Simulation summary

[LDA] Al3P2As (I-4m2): transverse speed of sound in a polycrystal = 4.025 km/s, elastic Debye temperature = 485.0 K
[MACE-MPA-0 (machine-learned potential)] hafnium zirconium oxide HfZr3O (Pm-3m, cubic) (remark: without LO-TO splitting): top optical phonon = 376 cm-1
[SOGGA11] InPtPd2 intermetallic (P4/mmm, tetragonal): elastic Debye temperature = 258.2 K
[MGGAC] zinc tungsten nitride ZnWN2 (P6_3/mmc, hexagonal): mean electron mass = 0.48 m_e
[BLYP] Na2Bi2O2SSe (P4mm, tetragonal), uniaxial strain ∥ [001]: +1.5%: volume = 20.9 Å³/atom
[PET-MAD-S 1.6 (machine-learned potential)] InAl2NP2 (Imm2, orthorhombic): energy of formation = -0.66 eV/atom
[PBEsol] beryllium zinc selenide BeZn3Se4 (I-42m, tetragonal): volume = 20.9 Å³/atom
[PBEsol] TiSi2C3 (P3m1), +0.5% biaxial strain in the (10-10) plane: energy relative to the unstrained cell = 0.736 meV/atom, mean in-plane stress, positive in tension = 2.174 GPa
[HSE06] copper zirconium phosphide Cu2ZrP2 (P-3m1, trigonal), uniaxial strain ∥ [0001]: +1.5%: calculated band gap = 0.00 eV
[vdW-DF-cx] tetragonal silver cadmium iodide (I-42m, tetragonal), (100) biaxial strain, ε = -1.2%: energy relative to the unstrained cell = 0.554 meV/atom, mean in-plane stress, positive in tension = -0.229 GPa
[BEEF-vdW] zirconium aluminum gallium carbide Zr6Al2GaC3 (C2/m, monoclinic): density of states within about 0.4 eV of the Fermi level = 0.407 states/eV per atom, energy of mixing from Zr2GaC and Zr2AlC in the R-3m structure = 3.659 meV/atom
[r2SCAN] CsCl-type IrGa (Pm-3m): volume = 13.9 Å³/atom; vs observed: volume 13.55 Å³/atom (diffraction)
[r2SCAN] dititanium nitride (R-3m, rhombohedral), at a pressure of 8 GPa: calculated band gap = 0.00 eV
[rVV10] Pt2S2SeTe (Pm, monoclinic): bulk modulus = 58 GPa
[HSE06] cadmium tantalum boride CdTa3B8 (P6/mmm, hexagonal): density of states within about 0.4 eV of the Fermi level = 0.219 states/eV per atom
[PET-MAD-S 1.6 (machine-learned potential)] hafnium indium nitride Hf2InN (P6_3/mmc, hexagonal), (11-20) biaxial strain, ε = +2%: lowest optical phonon at the zone centre (negative if imaginary) = 40.95 cm⁻¹